First-principles data

| Crystal | Space group | System | Functional | Remark | Result | measured |
|---|---|---|---|---|---|---|
| TiFe4Ir | F-43m | +2.4% strain along [001], no Poisson relaxation | vdW-DF-cx | - | density of states within about 0.2 eV of the Fermi energy 1.217 states/eV per atom; electron spin polarization in an energy window around E_F -17.37 %; maximum site-projected spin moment 1.750 μ_B | - |
| C4H9NO2Se | P-1 | 1.5 GPa | HSE06+D3(BJ) | - | computed min. direct gap 5.255 eV | - |
| ordered Ga0.5Al0.5P0.25As0.75 | P3m1 | +2% strain along [0001], no Poisson relaxation | hybrid DFT (HSE06) | doubtful | conduction-band effective mass 0.32 m_0 | - |
| AgCu2HfSe4 | I-42m | - | SevenNet-l3i5 (machine-learned potential) | - | heat of formation -0.46 eV per atom | - |
| Mo2FeTe4 | P-1 | - | DFT (r2SCAN) | - | heat of formation -0.20 eV per atom | - |
| Sr2NiO2Cl2 | I4/mmm | ferromagnetic (110) planes stacked antiferromagnetically | DFT (PBEsol) | - | magnetization M 0.00 μB per atom | - |
| CaZn | Pm-3m | - | DFT (PBEsol) | - | second-order elastic constant C44 32.59 GPa; Poisson's ratio (Voigt–Reuss–Hill average) 0.233; v_L (polycrystal) 4.322 km s⁻¹; isotropic aggregate V_S 2.549 km s⁻¹; Debye temperature (elastic) 293.1 K | - |
| HfZrSnSe6 | P3m1 | - | MACE-MPA-0 (machine-learned potential) | doubtful: it relaxed to a cell whose proportions differ from the given one's by over 8% | Voigt–Reuss–Hill shear modulus 20.40 GPa; E_VRH 54.04 GPa; second-order elastic constant C11 112.6 GPa; second-order elastic constant C12 41.65 GPa; second-order elastic constant C13 37.27 GPa; second-order elastic constant C33 48.92 GPa | - |
| TaNb2TiCo8 | P3m1 | - | PBEsol+DMFT | - | long-time d-shell moment in the paramagnet (maximum over sites) 0.392 μ_B; max. d-shell μ_inst 1.770 μ_B; mass enhancement m*/m 1.488 | - |
| Cu2Ni3Sn2 | Cm | - | DFT-LDA | - | computed E_g 0.00 eV | - |
| La3TiAl2O9 | P-3m1 | 12 GPa | DFT (r2SCAN) | - | length of lattice vector a 5.322 Å; lattice constant c 6.569 Å; density ρ 6.828 g/cm3; average nearest-neighbor distance 2.019 Å; shortest O–neighbor distance in the first coordination shell 1.847 Å; longest O–neighbour distance in the first coordination sphere 1.953 Å | - |
| Cs2SrSnGeTe4 | Cm | - | SevenNet-0 (machine-learned potential) | - | lowest zone-center optical phonon frequency (negative if imaginary) 22.14 cm⁻¹ | - |
| omega-phase Ti | - | +0.5% [0001] uniaxial strain | DFT (r2SCAN) | - | average volume per atom 17.1 Å3/atom | unstrained Ti (P63/mmc): volume 17.66 Å³/atom (diffraction) |
| Li6Cu2In | Immm | - | DFT (PBEsol) | - | lowest zone-center optical phonon frequency (negative if imaginary) 92.59 cm⁻¹ | - |
| N | Cmcm | 3 GPa | PBEsol+D3 | - | computed E_g 6.43 eV | N2 (Pa-3): optical gap 8.5 eV (film, 6 K, VUV absorption) |
| LiHg2GaTe4 | I-4 | - | MACE-MPA-0 (machine-learned potential) | - | lowest zone-center optical phonon frequency (negative if imaginary) 28.20 cm⁻¹ | - |